First-principles data

Task: estimate the r²SCAN result for ThCr2Si2-type PrCo2P2 (remark: 4f moments left out).
Answer: largest atomic moment 0.84 μB, magnetisation 0.26 T, size of the spin polarisation at Fermi level 10 % and lead of parallel spins over the best other order 6 meV per magnetic atom
Experimentally, it has an ordered moment of 3.08 μB (for Pr, 1.6 K, neutron powder diffraction).

Q: What does r²SCAN give for monoclinic TiVMoTe4 (space group No. 8)?
A: The formation energy is -0.5 eV per atom.

Q: What does r²SCAN give for double perovskite Nd2MgTiO6?
A: The volume is 12 Å³ per atom.

Task: estimate the r²SCAN result for orthorhombic Sc5Si2Sb2 (space group No. 64).
Answer: bulk modulus 79 GPa

Q: What does the study of doping limits (r2SCAN+rVV10, against HSE06's band edges) give for tetragonal PbSnTe2 (space group No. 123)?
A: The n-type doping limit below the conduction-band bottom is 0.378 eV and the p-type doping limit above the valence-band top is -0.83 eV.

Task: estimate the the study of a defect (r2SCAN, against HSE06's band edges, with one trapped carrier's self-interaction removed) result for erbium replacing titanium in triclinic ordered Hf0.875Ti0.125O2 (space group No. 2).
Answer: defect's formation energy in mid-gap, under the growth that favours it -0.01 eV

Task: estimate the revTPSS result for tetragonal Sc3Ru2Zn (space group No. 123).
Answer: volume 17 Å³ per atom

Q: What does derived from HSE06, and from the study of doping limits (r2SCAN, against HSE06's band edges) give for α-Zn3V2O8?
A: The span between the two doping limits is 2.15 eV.

Task: estimate the r2SCAN+rVV10 result for orthorhombic CeHf2N4 (space group No. 63).
Answer: shear modulus 126 GPa and Young's modulus 318 GPa

Q: What does r²SCAN give for the (001) facet of tetragonal Al12Pb (space group No. 139)?
A: The work function is 4.1 eV.

Q: What does r²SCAN give for the (001) surface of Ca3CuAg (space group P21/m)?
A: The work function is 2.8 eV.

Q: What does r²SCAN give for Hf4RuCu (space group F-43m)?
A: The formation energy is -0.3 eV per atom.

Q: What does r²SCAN give for GdB3O6 (space group C2/c) (remark: the magnetic order is undecided)?
A: The largest atomic moment is 6.88 μB, the magnetisation is 0.83 T and the lead of parallel spins over the best other order is 0.0 meV per magnetic atom.

Q: What does r2SCAN+rVV10 give for NiC2O4 (space group P21/c)?
A: The bulk modulus is 79 GPa.

Task: estimate the r²SCAN result for monoclinic Y5Ge3C (space group No. 12) (spin polarisation off).
Answer: formation energy -0.9 eV per atom

Q: What does r²SCAN give for tetragonal MgAl2SiN4 (space group No. 121)?
A: The volume is 10 Å³ per atom.

Q: What does r²SCAN give for ZrNbP (space group Pnma)?
A: The density is 6.96 g/cm³, the energy above competing phases is -85 meV/atom, the cohesive energy is 6.36 eV/atom and the states at Fermi level is 0.44 per eV per atom.

Q: What does r²SCAN give for cubic Y31ZrAg32 (space group No. 229)?
A: The density is 6.90 g/cm³, the energy above competing phases is 8 meV/atom, the cohesive energy is 3.83 eV/atom and the states at Fermi level is 0.59 per eV per atom.

Q: What does r2SCAN+rVV10 give for FeB-type HfSi (space group No. 62)?
A: The elongation of the equilibrium shape is 1.14, the flatness of the equilibrium shape is 1.05, the share of the equilibrium shape on its main form of face is 36 %, the mean surface energy of the equilibrium shape is 2.071 J/m², the formation energy of a 5 nm particle is -0.601 eV per atom and the sphericity of the equilibrium shape is 0.93.

Q: What does HSE give for Ca2GaSbO6 (space group P21/c)?
A: The computed band gap is 4.3 eV.

Q: What does HSE give for rhombohedral Ba2PbB6O12 (space group No. 167)?
A: The computed least direct gap is 5.58 eV.

Task: estimate the r²SCAN result for monoclinic Mn13Fe2 (space group No. 12) (remark: the magnetic order is undecided).
Answer: magnetic moment 0.0 μB per atom

Task: estimate the the study of a defect (r2SCAN, along one configuration coordinate) result for a silicon-on-arsenic antisite defect in monoclinic Mg2Si2As3P (space group No. 5).
Answer: width of the defect's emission band at half its height, at 300 K 0.26 eV and defect's Huang-Rhys factor 6.1

Q: What does r²SCAN give for the (110) facet of cubic TmPd6Bi (space group No. 225)?
A: The work function is 4.2 eV.